Computed values

Crystal; Space group; Functional; Remark; Magnetic moment per atom [μ_B/atom]; expt.
Heusler Cu2MnIn; -; PBE; -; 0.94; saturation moment per atom = 0.988 μB (L21, spontaneous magnetisation at 4.2 or 5 K)
FeGe(OH)6; P1, #1; BLYP; -; 0.29; -
MoI2; Cmce, #64; LDA; -; 0.00; -
Fe2As; P4/nmm; OFR2; in its own antiferromagnetic order; 0.00; -
CuFeSe2; P-42m, #111; AM05; in its own antiferromagnetic order; 0.00; -
Li3NiCoMnO6; C2, #5; vdW-DF2; -; 0.08; -
EuCd2P2; P-3m1, #164; BLYP; -; 1.39; saturation moment per atom = 1.38 μB (trigonal CaAl2Si2-type, 1.8 K, magnetometry)
γ-TiAl; P4/mmm; PBEsol; -; 0.00; -
LuNi2B2C; I4/mmm, #139; revPBE+D3; -; 0.00; -
hexagonal TaSi2; -; LAK; -; 0.00; -
CeB6; Pm-3m, #221; rev-vdW-DF2; -; 0.11; -
green phase BaTm2CuO5; -; PBE; "in its own antiferromagnetic order; 4f moments left out"; 0.00; -
LuCo3B2; P6/mmm, #191; PBEsol; -; 0.00; -
C15 GdFe2; Fd-3m, #227; LAK; -; 1.20; saturation moment per atom = 1.12 μB (C15)
cattierite (CoS2); -; PBEsol; -; 0.30; saturation moment per atom = 0.3033 μB (pyrite, single crystal, magnetometry)
CdI2-type CoBr2; -; revTPSS; "it relaxed far from the starting structure; in its own antiferromagnetic order"; 0.00; -
full-Heusler Co2MnSi; -; vdW-DF3-opt2; -; 1.25; saturation moment per atom = 1.268 μB (L2_1 full Heusler, 4 K, neutron diffraction)
Heusler Ni2TiAl; -; r2SCANh; -; 0.15; -
full-Heusler Co2VGa; -; vdW-DF3-opt2; -; 0.50; saturation moment per atom = 0.48 μB (L2_1 Heusler)
C15 SmRh2; -; r2SCAN-L; 4f moments left out; 0.00; saturation moment per atom = 0.177 μB (cubic Laves)
MnB4; P2_1/c, #14; B3LYP; in its own antiferromagnetic order; 0.00; -
gupeiite (Fe3Si); -; HSE06+D3; in its own antiferromagnetic order; 0.00; saturation moment per atom = 1.21 μB (D0_3 (AlFe3 type), 6.5 K)
Cr5Ge3; I4/mcm, #140; r²SCAN; in its own antiferromagnetic order; 0.00; -
kagome Fe3Sn2; -; vdW-DF2; -; 1.26; net moment = 1.18 μB/atom (roughly, at 5 K)